Within r²SCAN0, almandine (Al2Fe3O12Si3) is found to have a volume of 9.4 A^3/atom. Experimentally, it has a volume of 9.57 Å³/atom (293 K, diffraction). Within HSE06+D3, CsSbS2 (P21/c) is found to have a volume of 30.7 A^3/atom. As measured, CsSbS2 (P21/c) has a volume of 32.64 Å³/atom (diffraction). CdI2-type Br2Co was studied in revTPSS (remark: it relaxed far from the starting structure), where its volume equals 31.2 A^3/atom. BaO9Te4 (C2/c) was studied in revPBE+D3, where its volume equals 16.8 A^3/atom. When BaO9Te4 (C2/c) is measured, the volume is 16.88 Å³/atom (293 K, diffraction). Within r²SCAN+D3, NaCl-type SYb is found to have a volume of 21.0 A^3/atom. Measurements on it find a volume of 22.87 Å³/atom (diffraction). Within optB88-vdW, L12 Rh3Ti is found to have a volume of 14.2 A^3/atom. In experiments on Rh3Ti (Pm-3m), the volume is 13.96 Å³/atom (diffraction). Cl3Y (C2/m) was studied in r²SCAN+D4, where its volume equals 30.8 A^3/atom. Experimentally, it has a volume of 31.05 Å³/atom (diffraction). trigonal Bi2Mg3 was studied in HSE06+D3, where its volume equals 26.0 A^3/atom. Br2Hg3Se2 (C2/m) was studied in RPBE (remark: it relaxed far from the starting structure), where its volume equals 39.7 A^3/atom. Measurements on Br2Hg3Se2 (C2/m) find a volume of 28.79 Å³/atom (diffraction). Within HSE, anglesite (PbSO4) (Pnma) is found to have a volume of 13.8 A^3/atom. B5CdK3O10 (P21/c) was studied in vdW-DF3-opt2, where its volume equals 13.4 A^3/atom. In the lab, it shows a volume of 13.75 Å³/atom (296 K, diffraction). CsHoTe3Zn (Cmcm) was studied in GGA-PBEsol, where its volume equals 34.7 A^3/atom. Experimentally, it has a volume of 35.31 Å³/atom (153 K, diffraction). Within HSE06+D3, CaTi2O4-type Cr2MgO4 is found to have a volume of 9.1 A^3/atom. As measured, Cr2MgO4 (Fd-3m) has a volume of 10.32 Å³/atom (293 K, diffraction). Within AM05, zinc-blende HgTe is found to have a volume of 34.9 A^3/atom. Measurements on HgTe (F-43m) find a volume of 33.85 Å³/atom (diffraction). Within revPBE+D3, orthorhombic CaO3Sn is found to have a volume of 12.6 A^3/atom. In the lab, it shows a volume of 12.42 Å³/atom (diffraction). Within revPBE, chalcopyrite AlCuS2 is found to have a volume of 19.2 A^3/atom. Experimentally, it has a volume of 18.38 Å³/atom (diffraction). double perovskite Ca2InNbO6 was studied in r²SCAN0, where its volume equals 12.3 A^3/atom. Experiment gives it a volume of 12.52 Å³/atom (diffraction). Within PBE+D3, α-B4Na2O7 (P-1) is found to have a volume of 11.3 A^3/atom. In experiments on it, the volume is 10.13 Å³/atom (diffraction). monoclinic CrO4Pb was studied in GGA-PBEsol, where its volume equals 14.5 A^3/atom. Experiment gives it a volume of 14.62 Å³/atom (diffraction). HfB2O5 (P21/c) was studied in BLYP, where its volume equals 8.9 A^3/atom. CsH2PO4 (P21/m) was studied in r²SCAN0, where its volume equals 14.4 A^3/atom. When CsH2PO4 (P21/m) is measured, the volume is 14.67 Å³/atom (diffraction). A15 AlNb3 was studied in SCAN, where its volume equals 17.3 A^3/atom. CMo2 (Pbcn) was studied in GGA-PBE, where its volume equals 12.5 A^3/atom. Within MS2, Br2Mn (P-3m1) is found to have a volume of 28.4 A^3/atom.